crystal  space group  case  theory  remark  result  measured
tetragonal LaLi₅F₈  I-4m2  -  r²SCAN  -  atomic volume 11.0 Å^3/atom  -
infinite-layer SrCuO2  P4/mmm  +1.6% biaxial strain in the (001) plane, other dimensions held  r²SCAN  -  ⟨dNN⟩ 2.145 Å; shortest Sr nearest-neighbour distance 2.629 Å; maximum first-shell bond length around strontium 2.629 Å  -
yavapaiite-type SrGeP₂O₈  C2/m  -1% uniaxial strain parallel to [010]  RS-DDH  -  calculated VBM–CBM gap 8.32 eV  -
cubic Mn₂CoSn  F-43m  biaxial ε∥ = -1%, (111) plane  optB88-vdW  doubtful: the run may have ended in a false, metastable or unconverged electronic or spin state  net magnetic moment μ 1.84 μ_B/atom  unstrained Mn2CoSn (F-43m): saturation moment per atom 0.745 μB (polycrystal, 5 K, SQUID)
rhombohedral Li₄CaSb₂  R-3m  -  GGA-PBEsol  without LO-TO splitting  highest-frequency Γ mode without LO–TO splitting 404 cm^-1  -
rhombohedral Zn₃MoO₆  R-3  -  GGA-PBEsol  doubtful: the cell is unstable against strain in DFT  C11 191.5 GPa; C12 161.5 GPa; C13 110.7 GPa; C33 161.4 GPa; C44 39.03 GPa  -
orthorhombic InSe  Pnnm  -  r²SCAN  -  Hill shear modulus 17.80 GPa; E_Hill 43.20 GPa; maximum phonon frequency at Γ (simulation cell) 235.1 cm^-1; ν_VRH 0.213; longitudinal sound velocity vl (polycrystalline) 2.899 km/s; polycrystalline transverse sound velocity 1.750 km/s  -
rhombohedral Y₃B₂  R-3m  -  HSE06+D3(BJ)  -  atomic volume 22.0 Å^3/atom  -